Calculated properties

As measured, AlAs (F-43m) has a = 5.668 Å (sphalerite, 300 K). Within HSE06+D3, aluminium arsenide (AlAs) is found to have a lattice parameter a of 5.616 Å. When CdSiO3 (P21/c) is measured, a = 6.946, b = 7.256, c = 15.07 Å (on the paper's own axes). Within PBE+D3, CdSiO3 in P21/c is found to have a lattice parameter a of 7.003 Å, a unit-cell parameter b of 7.320 Å, a lattice constant c of 15.157 Å and a unit-cell angle β of 94.87 °. Measurements on CrCl2 (Pnnm) find a = 5.957, b = 6.621, c = 3.48 Å (diffraction, on the paper's own axes). chromous chloride (CrCl2) in No. 58 was studied in r2SCAN, where its lattice parameter a equals 6.031 Å and its unit-cell parameter b equals 6.687 Å. Experiment gives Ba5In4Te4S7 (Imm2) a = 4.376, b = 39.11, c = 7.345 Å (293 K, diffraction, on the paper's own axes). Within PBEsol, Ba5In4Te4S7 in Imm2 is found to have a lattice parameter a of 4.357 Å, a unit-cell parameter b of 38.720 Å and a lattice constant c of 7.298 Å. Within r2SCAN, BaLa2In2Se7 in Pbam is found to have a lattice parameter a of 12.230 Å, a unit-cell parameter b of 13.062 Å and a lattice constant c of 4.223 Å. As measured, Tb3Fe5O12 (Ia-3d) has a = 12.45 Å (garnet). Within r2SCAN+U, TbIG (Tb3Fe5O12) in No. 230 is found to have a lattice parameter a of 12.414 Å. Within AM05, EuKSiS4 in No. 4 is found to have a lattice parameter a of 6.521 Å, a unit-cell parameter b of 6.591 Å, a lattice constant c of 8.741 Å and a unit-cell angle β of 107.33 °. When ZnAl2O4 (Fd-3m) is measured, a = 8.086 Å (spinel, X-ray diffraction). zinc aluminate spinel in No. 227 was studied in BEEF-vdW, where its lattice parameter a equals 8.187 Å. As measured, CdSe (F-43m) has a = 6.05 Å (cubic, 300 K). zincblende cadmium(II) selenide in No. 216 was studied in revTPSS, where its lattice parameter a equals 6.143 Å. When SbSI (Pnma) is measured, a = 8.52, b = 4.1, c = 10.13 Å (diffraction, on the paper's own axes). Within rev-vdW-DF2, paraelectric antimony sulfide iodide in No. 62 is found to have a lattice parameter a of 8.543 Å, a unit-cell parameter b of 4.089 Å and a lattice constant c of 10.272 Å. In experiments on YSi (Cmcm), a = 4.26, b = 10.53, c = 3.83 Å (orthorhombic Cmcm, 300 K, powder XRD, on the paper's own axes). Within HSE06, CrB-type yttrium monosilicide in No. 63 is found to have a lattice parameter a of 4.279 Å, a unit-cell parameter b of 10.514 Å and a lattice constant c of 3.826 Å. Experimentally, SmTe (Fm-3m) has a = 6.594 Å (cubic). rocksalt samarium(II) telluride (4f electrons in the valence) was studied in PBE, where its lattice parameter a equals 6.498 Å. Within PBEsol, WAl4 in Cm is found to have a lattice parameter a of 5.243 Å, a unit-cell parameter b of 17.684 Å, a lattice constant c of 5.203 Å and a unit-cell angle β of 99.91 °. As measured, Mo2C (Pbcn) has a = 4.733, b = 6.029, c = 5.205 Å (orthorhombic beta phase, 300 K, Pbcn setting, powder XRD, on the paper's own axes). molybdenum hemicarbide (Mo2C) in No. 60 was studied in LDA, where its lattice parameter a equals 4.680 Å, its unit-cell parameter b equals 5.977 Å and its lattice constant c equals 5.151 Å. CsPbI2Br in Pnma was studied in r2SCAN, where its lattice parameter a equals 9.034 Å, its unit-cell parameter b equals 11.725 Å and its lattice constant c equals 8.711 Å. When CsI (Pm-3m) is measured, a = 4.57 Å (CsCl type, 298 K). CsCl-type CsI in Pm-3m was studied in PBE0, where its lattice parameter a equals 4.642 Å.